DFT results

| Formula | Space group | System | experiment | Functional | Remark | Result |
|---|---|---|---|---|---|---|
| Cs2AuCuSe2 | C2/m | (010) face, 5.4 Å film | - | HSE | - | theoretical E_g^dir 2.165 eV |
| 1T-hafnium ditelluride | P-3m1 | Mg-on-Hf substitution (Mg_Hf), 1 in 9 | - | rVV10 | - | average DOS within approximately ±0.4 eV of the Fermi level 0.316 states/eV per atom |
| Ta2PdS6 | C2/m | Te substituting for S (site 2 of 3), 1 in 18 | - | rev-vdW-DF2 | - | average DOS within approximately ±0.4 eV of the Fermi level 0.146 states/eV per atom |
| Li2CuAgO4 | Pmm2 | - | - | GGA-PBEsol | - | average DOS within approximately ±0.4 eV of the Fermi level 0.416 states/eV per atom; highest Γ-point phonon frequency of the simulation cell 630.8 cm⁻¹ |
| Ti3Ru2Cu | P4/mmm | (110) surface, 8.6 Å film | - | r²SCAN | - | ⟨d_NN⟩ 2.555 Å; separation of the film's two opposite outermost atomic planes 6.663 Å; minimum interatomic distance 2.477 Å |
| BaMg2As2 | I4/mmm | (100) face, 12.9 Å film | - | r²SCAN | - | surface formation energy 0.95 J/m2 |
| sodium bifluoride (NaHF2) | Pnnm | (001) face, 6.9 Å film | - | GGA-PBEsol | - | theoretical bandgap 6.68 eV |
| In3Ga3AsSb5 | Cm | neutral antisite As on the Ga sublattice (As_Ga) (next to 1 As and 3 Sb), 36-atom cell, from the pure elements | - | PET-OMat-S (machine-learned potential) | - | ΔE_f 1.14 eV |
| Sc2IrPt | P4/mmm | - | - | HSE | - | theoretical bandgap 0.00 eV |
| MnFe2Ni4Ga | Amm2 | - | - | rev-vdW-DF2 | - | average DOS within approximately ±0.4 eV of the Fermi level 1.052 states/eV per atom; spin polarization ratio near the Fermi energy -28.74 %; max. atomic spin moment m_s 2.892 Bohr magnetons |
| B19 TiPd | - | (100) face, 6.8 Å film | - | GGA-PBEsol | - | average DOS within approximately ±0.2 eV of the Fermi level 1.638 states/eV per atom |
| Sc3Zn7Ga2 | C2/m | (100) face, 4.2 Å film | - | r²SCAN | doubtful | average DOS within approximately ±0.2 eV of the Fermi level 0.617 states/eV per atom |
| BaBeAsH | P3m1 | - | - | r²SCAN | - | atomic volume 18.5 A^3/atom |
| SrFeOsO6 | P312 | - | - | LDA | doubtful | max. atomic spin moment m_s 1.229 Bohr magnetons |
| Ti2RuAl3 | P63/mmc | (10-10) face, 8.8 Å film | - | vdW-DF3-opt2 | - | theoretical bandgap 0.00 eV |
| Ca12Sn3SiO4 | P4/mmm | - | - | GGA-PBEsol | - | atomic volume 21.4 A^3/atom |
| Ga2AlB2P5 | Cm | - | - | PET-OMAD-S+D3(BJ) (machine-learned potential) | - | elastic Debye temperature θ_D 565.7 K |
| auricupride (AuCu3) | - | - | - | HSE | - | average DOS within approximately ±0.4 eV of the Fermi level 0.219 states/eV per atom |
| HfCrCo | Amm2 | Mn-on-Co substitution (Mn_Co) (next to 2 Co, 4 Cr and 6 Hf), 1 in 12 | - | r²SCAN | - | substitutional energy 0.35 eV |
| Ti2AgCu3 | P3m1 | (11-20) face, 8.1 Å film | - | HSE | - | theoretical bandgap 0.00 eV |
| PdNi3B2 | Fmm2 | (110) surface, 3.7 Å film | - | SCAN+rVV10 | doubtful: it includes the strain energy of another functional's geometry | surface formation energy 2.22 J/m2 |
| NiSe2 | - | sheet | - | vdW-DF3-opt1 | - | valence band maximum below the vacuum level 5.08 eV |
| W4Ni3 | P1 | Mo-on-W substitution (Mo_W) (site 2 of 4), 1 in 16 | - | WC | - | average DOS within approximately ±0.4 eV of the Fermi level 0.907 states/eV per atom |
| InGa2B2As5 | Cm | neutral As vacancy (site 1 of 5), 30-atom cell | - | r²SCAN | - | maximum host-atom displacement 0.436 Å |
| Pd8Se7S | P1 | - | - | r²SCAN | - | atomic volume 19.7 A^3/atom |
| RhPt4Al5 | P4/m | neutral missing Al atom (v_Al) (14-fold site), 30-atom cell, from the pure elements | - | GGA-PBEsol | - | ΔE_f 1.80 eV |
| ordered Cs0.75Rb0.25Br | I4/mmm | neutral interstitial Rb (Rb_i), 32-atom cell | - | r²SCAN | - | maximum host-atom displacement 0.515 Å |
| Pb3Sn2S4Se | I4mm | (100) face, 8.3 Å film | - | r2SCAN+rVV10 | doubtful: the cells may differ in a second way, such as a distortion that only some of them made, so their differences needn't come from the stated change | valence band maximum below the vacuum level 4.47 eV |
| Mg6Pd2Zn | P-3m1 | (11-20) face, 6.9 Å film | - | HISS | doubtful: it includes the strain energy of another functional's geometry | surface formation energy 0.87 J/m2 |
| Mg3ZrPt2 | Pmc21 | - | - | r²SCAN | - | formation energy -0.78 eV per atom |
| AgCuIn2Bi2 | F222 | neutral antisite Bi on the Ag sublattice (Bi_Ag), 36-atom cell | - | BEEF-vdW | - | average DOS within approximately ±0.4 eV of the Fermi level 0.385 states/eV per atom |
| LaBS3 | P21/m | (100) surface, 15.1 Å film | bulk LaBS3 (Pna21): band gap = 3.18 eV | HISS | - | theoretical E_g^dir 2.989 eV |